Simulation summary

Within PET-OMat-S (machine-learned potential), RbNiCl3 in P63/mmc is found to have a V/N of 26 Å3/atom. In the lab, it shows a volume of 24.74 Å³/atom (diffraction). Within DFT (r2SCAN), the beta-F2Pb(111) surface (17.0 Å slab) is found to have a conduction band minimum below the vacuum level of 2.1 eV. the hexagonal GaRu3(0001) surface in P63/mmc (4.4 Å slab) was studied in DFT-PBE, where its surface energy γ equals 1.6 J/m². Within DFT-PBEsol, monoclinic Hf2O7Y2 in C2/m is found to have a unit-cell edge length a of 6.858 Å, a cell length b of 9.419 Å and a c lattice constant of 5.516 Å. Within DFT-PBE, a (110)-oriented surface of O2Ti(B) in C2/m (3.6 Å slab) is found to have an ionization potential of 7.5 eV. In the lab, TiO2 (P42/mnm) shows an ionisation energy of 8 eV ((110) face). Within hybrid DFT (HSE06), the orthorhombic SiSn(001) surface in Pmma (film thickness: 18.3 Å, termination: H) is found to have a calculated direct gap Eg,dir of 0.699 eV. Within DFT (LDA), Ge-site In in hexagonal Ge3N8Si3 in P-6 (on 1 of 6 sublattice sites) (remark: doubtful: the moment doesn't fit the electron count, so bands are partly filled on this k-mesh) is found to have a total magnetization of the cell of 0.673 Bohr magnetons and a maximum local spin moment of 0.278 Bohr magnetons. A Ta substitutional in cubic Nb in Im-3m (on 1 of 32 sublattice sites) was studied in DFT-PBE, where its average DOS within approximately ±0.4 eV of the Fermi level equals 1.396 states/eV per atom.